We ran PET-OMat-S (machine-learned potential) on H6 Li1 Mn1 Rb2 (P-3m1, #164) and found that its bulk modulus B is 15 GPa.
We ran DFT (PBEsol) on Au2Ag6As (Immm) (remark: without LO-TO splitting) and found that its highest-frequency Γ mode without LO–TO splitting is 155 cm-1.
We ran MACE-MPA-0 (machine-learned potential) on Ba2 Pd1 Se1 (R-3m, #166) and found that its GH is 16.52 GPa, its VRH Young's modulus is 42.32 GPa, its elastic constant C11 is 53.28 GPa, its elastic constant C12 is 19.41 GPa, its elastic constant C13 is 21.60 GPa and its elastic constant C33 is 57.96 GPa.
We ran MGGAC on Al1 Fe1 Sn1 (I4mm, #107) and found that its near-Fermi-level density of states (DOS, window half-width ≈ 0.2 eV) is 0.169 states/eV per atom, its mean magnitude of the group velocity on the Fermi surface is 6.492 10⁵ m/s, its spin polarisation of the electronic states near the Fermi level is 93.72 % and its maximum atom-resolved spin moment is 1.423 μ_B.
When Ag1 Ga1 Pd1 Zn1 (F-43m, #216) is calculated with r2SCAN+SOC, the volume per atom is 15.0 A^3/atom.
When Mg3 Se5 Te1 Zn3 (P3m1, #156) is calculated with DFT (PBEsol), the elastic constant C33 is 91.29 GPa, the elastic constant C44 is 15.44 GPa, the Poisson's ratio νH in the Hill approximation is 0.340, the polycrystalline longitudinal elastic wave velocity vl is 4.225 km/s, the vt (polycrystal) is 2.080 km/s and the ΘD (elastic) is 237.1 K.
When auricupride (AuCu3) is calculated with WC, the bulk modulus B is 166 GPa. When AuCu3 (Pm-3m) is measured, the bulk modulus is 152 GPa.
We ran HSE06 hybrid DFT on ZrGa12 (Fm-3m) and found that its calculated bandgap energy is 0.00 eV.
When Bi2 Li2 Th1 (P-3m1, #164) is calculated with DFT (PBEsol), the elastic constant C13 is 24.63 GPa, the elastic constant C33 is 62.08 GPa, the elastic constant C44 is 18.67 GPa, the Poisson's ratio νH in the Hill approximation is 0.266, the polycrystalline longitudinal elastic wave velocity vl is 2.927 km/s and the vt (polycrystal) is 1.653 km/s.
We ran PBEsol+D3 on ilmenite-type ZnSiO3 ((10-10)-plane biaxial strain: +2%) and found that its calculated smallest direct gap is 3.775 eV.
We ran DFT (PBEsol) on Hg3 Pt2 Se2 Te3 (C2/m, #12) and found that its ΔHf is -0.17 eV atom⁻¹.
When Cd1 I4 Ti2 (C2/m, #12) is calculated with r2SCAN meta-GGA, the shortest bond length from Cd to its first coordination sphere is 3.735 angstrom and the longest Cd–neighbour distance in the first coordination sphere is 4.096 angstrom.
When Fe3 Mn1 Ni3 (R3m, #160) is calculated with r2SCAN meta-GGA, the net magnetic moment μ is 2.00 μB/atom.
We ran PBEsol+DMFT on Ni4 Pd1 Sr1 (P-6m2, #187) and found that its max. long-lived d moment (PM state) is 0.482 μ_B, its maximum equal-time d-shell moment is 1.017 μ_B and its quasiparticle mass renormalization is 2.930.
We ran WC on Rb3SF (Pm-3m) and found that its volume per atom is 29.2 A^3/atom.
When Cu1 Lu3 Se7 Si1 (P63, #173) is calculated with N12, the CBM effective mass is 0.40 m_0.
When Be1 Ca1 Te2 (I-42d, #122) is calculated with MACE-MPA-0 (machine-learned potential) (remark: without LO-TO splitting), the highest-frequency Γ mode without LO–TO splitting is 459 cm-1.
We ran MACE-MPA-0 (machine-learned potential) on Cd1 Cs1 Lu1 S3 (Cmcm, #63) and found that its bulk modulus B is 23 GPa.
We ran DFT (PBEsol) on Co4 Ge1 Sn1 (Pmc21, #26) and found that its net magnetic moment μ is 0.43 μB/atom.
We ran HSE06 hybrid DFT on Mn4CuC2As (P-6m2) (remark: doubtful) and found that its volume per atom is 12.4 A^3/atom.
When Nb4 Ta5 (I4/mmm, #139) is calculated with PET-OMat-S (machine-learned potential), the lowest q = 0 optical phonon frequency ν_opt (minus sign if imaginary) is 79.62 cm-1.
We ran r2SCAN meta-GGA on Mn1 Nb4 Ru1 (Pmmn, #59) and found that its ΔHf is -0.10 eV atom⁻¹.
When Ga3B3As4Sb2 (P3m1) (-2.4% biaxial strain in the (0001) plane) is calculated with r2SCAN meta-GGA, the strain energy Es is 14.25 meV atom⁻¹.
When C3 La2 Nb2 (C2/m, #12) is calculated with PET-OMat-S (machine-learned potential), the volume per atom is 17.8 A^3/atom.
We ran r2SCAN+rVV10 on SbOBr (P4/nmm) (+4.5% biaxial strain in the (001) plane, other dimensions held) and found that its harmonic mean of the directional hole effective masses is 0.898 m_0, its strain energy Es is 42.83 meV atom⁻¹ and its mean in-plane stress σ∥ (positive = tensile) is 7.021 GPa.
When Ru3Ag2Cu2 (I4mm) is calculated with SevenNet-0 (machine-learned potential), the bulk modulus B is 156 GPa.
When Cr2Ni2AgAu3 (Fmmm) (on the lattice of Cr2Pd2AgAu3) is calculated with DFT (PBEsol), the polycrystalline longitudinal elastic wave velocity vl is 3.698 km/s, the vt (polycrystal) is 1.869 km/s and the ΘD (elastic) is 249.7 K.
When Ne (Im-3m, #229) ((001)-plane biaxial strain: +3%) is calculated with GLLB-SC, the CBM effective mass is 0.82 m_0. As measured, unstrained Ne (solid, Fm-3m) has an electron mass of 0.5 m_e (from Wannier series of Xe impurity, impurity exciton spectra).
We ran rVV10 on C16H4I4P4 (P-1, #2) (external pressure of 1.5 GPa) and found that its CBM effective mass is 1.24 m_0.
When SbTlF6 (R-3) is calculated with DFT (PBEsol), the CBM effective mass is 0.96 m_0.
When Ag4Ir5 (I4/mmm) is calculated with MACE-MPA-0 (machine-learned potential), the ΔHf is 0.10 eV atom⁻¹.
We ran rigid-ion Morse (force field) on Zn2SiO4-V (Imma, #74) ((100)-plane biaxial strain: -2.4%) and found that its volume per atom is 9.3 A^3/atom. In experiments on unstrained Zn2SiO4 (Imma), the volume is 9.90 Å³/atom (diffraction).